| Compound | Symmetry | System | Theory | Remark | Result | experiment |
|---|---|---|---|---|---|---|
| SnSi4C5 | P3m1 | - | GFN1-xTB (tight binding) | - | bulk modulus 199 GPa | - |
| TaZr₃C₂N₂ | R3̄m | - | r²SCAN | - | theoretical band gap 0.00 eV | - |
| C8H5ClAs4 | P-1 | - | SOGGA | doubtful: it includes the strain energy of another functional's geometry | formation energy 0.40 eV per atom | - |
| SnPbS₂ | Amm2 | (001) in-plane biaxial strain of +1%, no out-of-plane cell relaxation | RS-DDH | - | theoretical smallest direct gap 1.147 eV | - |
| AgAuLu | I4mm | - | MACE-MPA-0 (machine-learned potential) | - | elastic constant C44 41.65 GPa; Poisson's ratio (Hill average) 0.308; longitudinal speed of sound in a polycrystal 3.444 km/s; transverse speed of sound in a polycrystal 1.815 km/s; elastic Debye temperature 221.8 K | - |
| In₂AuPd₁₁Sc₂ | I4/mmm | - | r²SCAN | doubtful: it includes the strain energy of another functional's geometry | formation energy -0.69 eV per atom | - |
| Ta3WAs4 | Cc | - | r²SCAN | - | formation energy -0.44 eV per atom | - |
| In₄CuY₅ | P4/mmm | - | BLYP | - | density of states within about 0.2 eV of the Fermi level 0.702 states/eV per atom | - |
| Fe2Co4Si3Ge | Pmm2 | +2% uniaxial strain along [001] | vdW-DF-cx | - | density of states within about 0.2 eV of the Fermi level 0.775 states/eV per atom; spin polarisation near the Fermi level -27.82 %; largest spin moment on one atom 1.982 μB | - |
| GaFePdHf | I4̄m2 | - | HSE | doubtful: it includes the strain energy of another functional's geometry | formation energy -0.45 eV per atom | - |
| BaSr2Hg4 | Immm | - | AM05 | - | density of states within about 0.2 eV of the Fermi level 0.652 states/eV per atom | - |
| Ni₂PtCo₂Mn₃ | Fmm2 | - | HSE | doubtful: it includes the strain energy of another functional's geometry | formation energy -0.04 eV per atom | - |
| Sn₂Nb | Fddd | cell parameters taken from WSn₂ | r²SCAN | - | mean distance to the nearest neighbour 2.820 Å; mean distance from the Nb site to its 10 nearest neighbours 2.852 Å | - |
| Zr6CBi | R-3 | on the lattice of Zr6CSb | SevenNet-0 (machine-learned potential) | - | elastic constant C44 10.64 GPa; Poisson's ratio (Hill average) 0.414; longitudinal speed of sound in a polycrystal 3.586 km/s; transverse speed of sound in a polycrystal 1.370 km/s; elastic Debye temperature 167.3 K | - |
| Ni₂PdFe₂Mn | Pmmm | - | BEEF-vdW | - | density of states within about 0.4 eV of the Fermi level 0.944 states/eV per atom; largest spin moment on one atom 3.005 μB | - |
| InTe | Fm-3m | +2.4% uniaxial strain along [111] | PET-OMAD-S (machine-learned potential) | - | volume 29.2 Å³ per atom | unstrained InTe (Fm-3m): volume 29.22 Å³/atom (diffraction) |
| PdF2-type nickel fluoride | - | ferromagnetic alignment | evGW0@r2SCAN | - | theoretical band gap 6.99 eV | NiF2 (P42/mnm): band gap 9.0 eV |
| NbInP₂O₈ | C2/m | at 6 GPa | Hartree-Fock | - | theoretical band gap 7.71 eV | - |
| Cu2ZnSiS3Te | P1 | - | PET-OMat-S (machine-learned potential) | - | transverse speed of sound in a polycrystal 2.619 km/s; elastic Debye temperature 319.1 K | - |
| Al₄CoHf₂ | Cm | - | HSE12s | - | volume 16.6 Å³ per atom | - |
| Hf₂SnSrO₆ | R3 | - | MACE-MPA-0 (machine-learned potential) | without LO-TO splitting | highest zone-center phonon 618 cm⁻¹ | - |
| C₁₄H₄Te₁₂ | P1̄ | - | rVV10 | - | volume 20.9 Å³ per atom | - |
| GaNiCo₂ | P4/mmm | - | DFT-LDA | without LO-TO splitting | highest zone-center phonon 297 cm⁻¹ | - |
| RuLaK₂O₆ | Fm3̄m | - | r²SCAN | - | lattice constant a 8.489 Å; density 4.498 g/cm³; mean distance to the nearest neighbour 2.153 Å | - |